Calculated properties

rocksalt TiN, uniaxial ε_[001] = +3%, ε⊥ = 0; DFT-PBE (remark: without LO-TO splitting); ω_max(Γ) 497 cm^-1
ordered Sc₀.₈₇₅In₀.₁₂₅N (space group Cmmm); PET-OMAD-S (machine-learned potential) (remark: without LO-TO splitting); ω_max(Γ) 630 cm^-1
AsI₃, freestanding sheet; DFT-PBE (remark: without LO-TO splitting); ω_max(Γ) 206 cm^-1
WBaO₃ (space group Pm-3m); DFT-r2SCAN (remark: without LO-TO splitting); ω_max(Γ) 576 cm^-1
rocksalt CaO; DFT-PBEsol (remark: without LO-TO splitting); ω_max(Γ) 273 cm^-1; vs observed: highest zone-centre phonon = 295 cm⁻¹ (infrared dielectric response)
Ga₃ScB₃ (space group R3m); MACE-MPA-0 (machine-learned potential) (remark: without LO-TO splitting); ω_max(Γ) 923 cm^-1
Nb₄Cr₂C₃ (space group P-3m1); PET-OMat-S (machine-learned potential) (remark: without LO-TO splitting); ω_max(Γ) 638 cm^-1
Al₄B₄N₄As₃P (space group P-6m2); r2SCAN+D3(BJ)-ATM (remark: without LO-TO splitting); ω_max(Γ) 1021 cm^-1
ordered CdS₀.₅Se₀.₅ (space group P3m1); PBE+D3 (remark: without LO-TO splitting); ω_max(Γ) 262 cm^-1
PbCdLa₂ (space group Amm2); PET-OMAD-S (machine-learned potential) (remark: without LO-TO splitting); ω_max(Γ) 130 cm^-1
β-HgS (space group F-43m); DFT (LDA) (remark: without LO-TO splitting); ω_max(Γ) 184 cm^-1; vs observed: HgS (F-43m): highest zone-centre phonon = 177 cm⁻¹ (film, optical spectra)
AgAl (space group R-3m); DFT-PBE (remark: without LO-TO splitting); ω_max(Γ) 243 cm^-1